Calculated properties

At the HSE06 level, ZnCs2SiO4 [I-4] shows a calculated minimum vertical gap between the valence and conduction bands of 5.77 eV. At the HSE06 level, Sr3CoC3N3 [P63/m] shows a calculated minimum vertical gap between the valence and conduction bands of 2.03 eV. According to HSE06, ScTl2LiCl6 [R-3] has a calculated minimum vertical gap between the valence and conduction bands of 5.09 eV. According to HSE06, Ca2SbH [Cmcm] has a calculated minimum vertical gap between the valence and conduction bands of 1.90 eV, a calculated E_gap with SO coupling of 1.45 eV, a ρ of 3.49 g cm⁻³ and a signed distance to the hull of all other phases (positive above) of 24 meV/atom. At the r²SCAN level, SrNaBrCl2 [P63mc] shows a calculated minimum vertical gap between the valence and conduction bands of 5.28 eV. According to HSE06, Nb5TaAs4Se10 [I4mm] has a calculated minimum vertical gap between the valence and conduction bands of 1.45 eV, a calculated E_gap with SO coupling of 1.26 eV, a ρ of 7.68 g cm⁻³ and a signed distance to the hull of all other phases (positive above) of 56 meV/atom. According to HSE06, AuCsIBr2 [I4/mmm] has a calculated minimum vertical gap between the valence and conduction bands of 0.97 eV and a calculated E_gap with SO coupling of 0.93 eV. According to HSE06, IBr2Cl [P21/m] has a calculated minimum vertical gap between the valence and conduction bands of 2.43 eV. According to r²SCAN, Li2ZnTeSe [R3m] has a calculated minimum vertical gap between the valence and conduction bands of 2.38 eV. According to HSE06, Hg6(PF6)Te4F3 [R3] has a calculated minimum vertical gap between the valence and conduction bands of 3.60 eV. At the HSE06+D3 level, Te2ICl [C2/m] shows a calculated minimum vertical gap between the valence and conduction bands of 1.44 eV and a ρ of 5.34 g cm⁻³. According to HSE06, LiBH4 (lithium borohydride) [P63mc] has a calculated minimum vertical gap between the valence and conduction bands of 8.14 eV. According to HSE06, BiNaRb2Cl6 [Fm-3m] has a calculated minimum vertical gap between the valence and conduction bands of 4.90 eV. According to HSE06, TiNa2O3 [C2/c] has a calculated minimum vertical gap between the valence and conduction bands of 5.31 eV. According to HSE06, GaNaTeSe [Cc] has a calculated minimum vertical gap between the valence and conduction bands of 2.59 eV. According to HSE06, In2ScLiBr6 [Fm-3m] has a calculated minimum vertical gap between the valence and conduction bands of 4.06 eV. At the HSE06 level, Mn2BaP2 [I4/mmm] shows a calculated minimum vertical gap between the valence and conduction bands of 1.19 eV. At the HSE06 level, GaAgK4S4 [I222] shows a calculated minimum vertical gap between the valence and conduction bands of 3.25 eV. According to HSE06, SrMgF4 (strontium magnesium fluoride) [Cmc21] has a calculated minimum vertical gap between the valence and conduction bands of 9.15 eV. According to HSE06, ThPI [Pmmn] has a calculated minimum vertical gap between the valence and conduction bands of 1.59 eV. At the PBEsol level, CuRa2AsF2 [P63/mmc] shows a calculated minimum vertical gap between the valence and conduction bands of 0.35 eV. Experiment gives MgSnN2 (alloy, Fm-3m) a band gap of 2.3 eV. At the HSE06 level, MgSnN2 (magnesium tin nitride) [Pna21] shows a calculated minimum vertical gap between the valence and conduction bands of 2.30 eV. At the HSE06 level, Sr(NH2)2 (strontium amide) [I41/amd] shows a calculated minimum vertical gap between the valence and conduction bands of 3.90 eV. At the HSE06 level, Ge2TeI2 [P-3m1] shows a calculated minimum vertical gap between the valence and conduction bands of 1.64 eV. According to HSE06, RaLiF3 [P63/mmc] has a calculated minimum vertical gap between the valence and conduction bands of 9.28 eV, a ρ of 7.02 g cm⁻³ and a signed distance to the hull of all other phases (positive above) of 27 meV/atom. At the vdW-DF-cx level, BaCdTeS [Cmc21] shows a calculated minimum vertical gap between the valence and conduction bands of 1.33 eV. According to HSE06, Sr2GeS4 [P21/m] has a calculated minimum vertical gap between the valence and conduction bands of 3.48 eV. At the HSE06 level, Cs2InAlCl6 [Fm-3m] shows a calculated minimum vertical gap between the valence and conduction bands of 3.98 eV. According to HSE06, MgSe2 [Pnnm] has a calculated minimum vertical gap between the valence and conduction bands of 2.16 eV. At the HSE06 level, ZnMg3O4 [Pm-3m] shows a calculated minimum vertical gap between the valence and conduction bands of 5.29 eV, a ρ of 4.46 g cm⁻³ and a signed distance to the hull of all other phases (positive above) of 30 meV/atom. At the HSE06 level, Pb2Si2PoO8 [R-3m] shows a calculated minimum vertical gap between the valence and conduction bands of 3.47 eV. According to HSE06, CdSiN2 [I-42d] has a calculated minimum vertical gap between the valence and conduction bands of 3.59 eV.